crystal & symmetry & case & method & remark & result & observed \\
\hline
Ti5Ge2As2 & Cmce & - & r²SCAN & - & bulk modulus 138 GPa & - \\
matlockite-type praseodymium oxychloride & - & - & r²SCAN & - & Vzz(O) 0.115 ×10²¹ V/m²; electric field gradient asymmetry η at the oxygen nucleus 0.00; O quadrupolar coupling constant CQ (absolute value) 0.071 MHz; highest NQR transition frequency for O 0.021 MHz; Vzz(Cl) -0.35 ×10²¹ V/m²; electric field gradient asymmetry η at the chlorine nucleus 0.00 & - \\
Rb2LiCaBr5 & #36 & - & r²SCAN+rVV10 & - & Vzz(Li) 0.12 ×10²¹ V/m²; electric field gradient asymmetry η at the lithium nucleus 0.47; Li quadrupolar coupling constant CQ (absolute value) 0.116 MHz; highest NQR transition frequency for Li 0.060 MHz; Vzz(Ca) -1.51 ×10²¹ V/m²; electric field gradient asymmetry η at the calcium nucleus 0.91 & - \\
Mg2GeSe4 & I-42m & - & HSE06 & - & calculated band gap 3.03 eV & Mg2GeSe4 (orthorhombic, Pnma): band gap = 2.02 eV (single crystal) \\
Ca2YAg9 & R-3m & - & r²SCAN & - & resistivity × MFP, worst axis 17.5 ×10⁻¹⁶ Ω m² & - \\
HfV2 & #139 & - & r²SCAN & - & V quadrupolar coupling constant CQ (absolute value) 1.28 MHz; highest NQR transition frequency for V 0.272 MHz & - \\
YMoN3 & #11 & - & r²SCAN & - & Vzz(Y) 12.7 ×10²¹ V/m²; electric field gradient asymmetry η at the yttrium nucleus 0.08; Vzz(Mo) 11.1 ×10²¹ V/m²; electric field gradient asymmetry η at the molybdenum nucleus 0.28; Mo quadrupolar coupling constant CQ (absolute value) 5.92 MHz; highest NQR transition frequency for Mo 1.75 MHz & - \\
Sc10In3Bi3 & P-62m & - & r²SCAN & - & average volume per atom 24.1 Å³/atom & - \\
MgPd6Sb & P4/mmm & - & r²SCAN & - & ħω_p 3.83 eV; rms Fermi velocity ⟨v_F²⟩^(1/2) 3.97 ×10⁵ m/s; ρλ 16.1 ×10⁻¹⁶ Ω m²; min. plasma freq. 3.78 eV; maximum plasma frequency 3.85 eV; product of bulk resistivity and mean free path (ρ0λ) along the optimal axis 15.7 ×10⁻¹⁶ Ω m² & - \\
TaRuIrGa & I-4m2 & - & r²SCAN & - & 5d orbital population per Ta atom (occupied states) 3.7; centroid of the occupied Ta 5d PDOS (EF = 0) -3.75 eV; 4d orbital population per Ru atom (occupied states) 7.4; centroid of the occupied Ru 4d PDOS (EF = 0) -2.74 eV; 5d orbital population per Ir atom (occupied states) 7.9; centroid of the occupied Ir 5d PDOS (EF = 0) -3.69 eV & - \\
Cr3FeIr12 & #123 & - & r²SCAN & - & C11 505 GPa; C12 215 GPa; C13 209 GPa; C33 504 GPa; C44 246 GPa; C66 255 GPa & - \\
TiCuSi & #189 & - & r²SCAN & - & volume scaling exponent of the magnetic moment 2.33; B 151 GPa & - \\
C7H6Cl2N2S & #2 & - & r²SCAN+rVV10 & - & electron DOS effective mass 5.5 m_e; effective density of states at the conduction band edge at room temperature 3.3e+20 per cm³; spacing of the two lowest CBs 0.13 eV; hole mass 5.2 m_e; m*_DOS,h 6.9 m_e; VB effective density of states at room temperature 4.5e+20 per cm³ & - \\
NpAu2Si2 & #139 & - & r²SCAN & - & average volume per atom 18.8 Å³/atom & volume = 18.44 Å³/atom (diffraction) \\
YMgZn5 & Pnma & - & r²SCAN & - & calculated band gap 0.00 eV & - \\
Y4ZnAl & #123 & - & r²SCAN & - & average volume per atom 26.7 Å³/atom & - \\
La2Rh2Ge & #15 & - & r²SCAN & - & DOS(EF) 0.69 per eV per atom & - \\
LaEuRu4Si4 & #123 & - & r²SCAN & - & Eu quadrupolar coupling constant CQ (absolute value) 413 MHz; highest NQR transition frequency for Eu 124 MHz; Vzz(Ru) 6.83 ×10²¹ V/m²; electric field gradient asymmetry η at the ruthenium nucleus 0.07; Ru quadrupolar coupling constant CQ (absolute value) 76.0 MHz; highest NQR transition frequency for Ru 22.8 MHz & - \\
TiSnGeO6 & #163 & - & r²SCAN shifted to the HSE06 gap & - & refractive index perpendicular to the c axis at 589 nm 2.20; index of refraction along c at a wavelength of 589 nm 2.09 & - \\
C14H7NaO8 & #2 & - & r²SCAN+SOC & - & valence-band spin-splitting energy 0.00 meV; α (VB spin splitting) 0.00 eV Å; energy separation of the spin-split conduction bands 0.00 meV; coefficient α of the linear-in-k spin splitting in the conduction band 0.00 eV Å & - \\
SrCuO2I & Cmcm & - & r²SCAN & - & electron DOS effective mass 5.8 m_e; effective density of states at the conduction band edge at room temperature 3.5e+20 per cm³; spacing of the two lowest CBs 0.00 eV; hole mass 0.81 m_e; m*_DOS,h 5.6 m_e; VB effective density of states at room temperature 3.3e+20 per cm³ & - \\
LaFe3Al2 & #191 & - & r²SCAN & metallic, and in good metals electrons carry most of the heat & ratio of bulk to shear moduli (K/G) 1.60; longitudinal sound velocity 5.40 km/s; transverse wave speed cT 3.16 km/s; average sound velocity 3.50 km/s; Debye characteristic temperature 407 K; lower limit of lattice thermal conductivity 0.99 W m-1 K-1 & - \\
YRhAs & P-62m & - & r²SCAN & - & average volume per atom 18.3 Å³/atom & - \\
NaTlPaCl6 & #163 & - & r²SCAN+rVV10 & - & nearest-neighbour bond length d(Pa–Cl) 2.65 Å; nearest-neighbour bond length d(Na–Cl) 2.78 Å; nearest-neighbour bond length d(Tl–Cl) 3.15 Å & - \\
MgAu4Al3 & #139 & - & r²SCAN & metallic, and in good metals electrons carry most of the heat & ratio of bulk to shear moduli (K/G) 6.13; longitudinal sound velocity 3.67 km/s; transverse wave speed cT 1.34 km/s; average sound velocity 1.52 km/s; Debye characteristic temperature 179 K; lower limit of lattice thermal conductivity 0.55 W m-1 K-1 & - \\
Sn4TeSe3 & #6 & - & r²SCAN+rVV10 & - & ratio of bulk to shear moduli (K/G) 1.85; longitudinal sound velocity 3.31 km/s; transverse wave speed cT 1.85 km/s; average sound velocity 2.06 km/s; Debye characteristic temperature 202 K; lower limit of lattice thermal conductivity 0.42 W m-1 K-1 & - \\
Ca2LaSnN & #123 & 119Sn Mössbauer parameters & r²SCAN & - & Sn isomer shift relative to CaSnO3 or SnO2 1.74 mm/s; ΔEQ(Sn) -0.10 mm/s; Vzz(Sn) 1.16 ×10²¹ V/m²; electric field gradient asymmetry η at the tin nucleus 0.00 & - \\
YCm5N6 & C2/m & - & r²SCAN & - & DOS(EF) 0.083 per eV per atom & - \\
RbNaY2F8 & #47 & - & r²SCAN & - & hole effective mass along [100] 2.5 m_e; c-axis hole effective mass 2.5 m_e & - \\
Lu6UO12 & R-3 & - & r²SCAN shifted to the HSE06 gap & - & long-wavelength refractive index 2.00; ε_inf 4.00; 589 nm refractive index 2.04; long-wavelength Δn 0.042; birefringence at 589 nm 0.044; reciprocal dispersive power 38 & - \\
Y11Ag4In9 & Cmmm & - & r²SCAN & - & heat of formation -0.55 eV atom⁻¹ & - \\
TiV12Al3 & #47 & - & r²SCAN & - & mean atoms-in-molecules (AIM) basin volume for Ti 11.6 Å^3; mean atoms-in-molecules (AIM) basin volume for V 13.9 Å^3; mean atoms-in-molecules (AIM) basin volume for Al 15.2 Å^3 & - \\